Calculated properties

Formula  Symmetry  System  Functional  Remark  Result  observed
InNaO$_2$  R$\bar{3}$m  -  LDA  without LO-TO splitting  highest phonon wavenumber at q = 0 (without LO–TO splitting) 549 cm^-1  -
Cd$_4$S$_2$SeTe  Pm  -  PBE+D3(BJ)  -  enthalpy of formation -0.5 eV atom⁻¹  -
InAl5N5P  P3m1  -  PET-OMAD-S (machine-learned potential)  without LO-TO splitting  highest phonon wavenumber at q = 0 (without LO–TO splitting) 794 cm^-1  -
cubic TiS2  Fd-3m  at 8 GPa  PBE  -  lowest zone-centre optic mode frequency (negative when imaginary) 117.2 cm^-1  -
B1 ScN  -  -  PBE+D3(BJ)  -  calculated bandgap 0.0 eV  band gap = 0.9 eV
WTiO$_5$  Pmn2$_1$  -  PBEsol  -  enthalpy of formation -2.5 eV atom⁻¹  -
MgS  P6$_3$mc  -  PBEsol  -  hole eff. mass (directional harmonic avg.) 0.746 m_0  -
GePb$_2$C$_2$Sn  P3m1  -  rSCAN  doubtful: it includes the strain energy of another functional's geometry  enthalpy of formation 1.0 eV atom⁻¹  -
CuCoNb  Imma  -  r²SCAN  -  lattice constant a 4.768 angstrom; b 4.797 angstrom; c 6.995 angstrom; density 8.942 g/cm³; mean nearest-neighbor separation 2.528 angstrom; minimum first-shell distance around Nb 2.803 angstrom  -
beta-Ti  -  -  r²SCAN+rVV10  -  magnetization M 1.4 μ_B/atom  -
HfW4NbC6  P3m1  -  WC  -  density of states within about 0.4 eV of the Fermi energy 0.428 states/eV per atom  -
FeCoBaAs$_2$  I$\bar{4}$m2  -1% equibiaxial strain in (001)  PBE+SOC  -  density of states within about 0.2 eV of the Fermi energy 0.551 states/eV per atom  -
Ge$_4$S$_3$Se  C2/m  -  SevenNet-l3i5 (machine-learned potential)  without LO-TO splitting  highest phonon wavenumber at q = 0 (without LO–TO splitting) 237 cm^-1  -
Ta$_3$SbO$_{10}$  P4mm  P = 6 GPa  PBEsol  -  volume per atom 18 Å3/atom  -
wurtzite InAs  -  -  PBEsol  -  volume per atom 28 Å3/atom  InAs (F-43m): volume = 27.79 Å³/atom (diffraction)
Ta$_2$N$_2$PI  Pc  -  PBE+D3(BJ)  -  enthalpy of formation -0.6 eV atom⁻¹  -
NiAuLi$_4$O$_5$  Cmcm  -  PBE+U  -  magnetization M 0.0 μ_B/atom  -
wurtzite InN  P63mc  -1.5% biaxial strain in the (11-20) plane  GFN1-xTB (tight binding)  -  volume per atom 17 Å3/atom  unstrained InN (P63mc): volume = 15.39 Å³/atom (diffraction)
Ge$_3$Si  R3m  [0001]–[11$\bar{2}$0] shear strain: +1.2%  PBE  -  calculated bandgap 0.2 eV  -
WTi  Cmmm  -1% equibiaxial strain in (001)  PBE  -  calculated bandgap 0.0 eV  -
BaSe  Fm-3m  on the lattice of BaTe  GW (G0W0 from PBEsol)  -  calculated bandgap 3.5 eV  unstrained BaSe (NaCl structure, Fm-3m): band gap = 3.42 eV (2 K, indirect, X-Gamma)
Al$_2$Ru$_3$  P$\bar{6}$m2  -  r²SCAN  -  density 7.690 g/cm³; mean nearest-neighbor separation 2.413 angstrom; lattice constant a 4.216 angstrom; c 5.011 angstrom; mean radius of the first coordination shell around the aluminum site 2.593 angstrom  -
HfSrP$_2$  R$\bar{3}$m  P = 0.5 GPa  revPBE  -  lowest zone-centre optic mode frequency (negative when imaginary) 97.37 cm^-1  -
layered perovskite Ti$_3$La$_2$Na$_2$O$_{10}$  -  P = 8 GPa  PBEsol  -  electron effective mass m* 0.56 m_0  -
ZrTiTe4  -  sheet  PBE  -  workfunction 4.8 eV  -
zincblende CdS  -  -3% (001) biaxial strain, out-of-plane dimension fixed  PBE  -  calculated smallest direct gap 1.138 eV  unstrained CdS (sphalerite, F-43m): band gap = 2.42 eV (298 K)
ZnNaCO$_3$F  P$\bar{6}$m2  -  vdW-DF-cx  -  volume per atom 11 Å3/atom  -
NbZrPbBaO$_6$  P4/nmm  -  PBE  doubtful: it includes the strain energy of another functional's geometry  enthalpy of formation -2.6 eV atom⁻¹  -
cubic perovskite CdRbF$_3$  -  [001]–[110] shear strain: +0.75%  PBEsol  -  strain energy per atom 0.043 meV atom⁻¹; shear stress component 0.123 GPa  -
LiLaCdSb2  Pmmm  -  AM05  without LO-TO splitting  highest phonon wavenumber at q = 0 (without LO–TO splitting) 382 cm^-1  -
Ta2NbMoC4  Cm  -  PET-OMAD-S (machine-learned potential)  -  Voigt–Reuss–Hill shear modulus 156.9 GPa; isotropic Young's modulus in the Voigt–Reuss–Hill (VRH) scheme 401.1 GPa  -
Ga$_5$P$_2$As$_2$Sb  Imm2  -  PBEsol  -  enthalpy of formation -0.3 eV atom⁻¹  -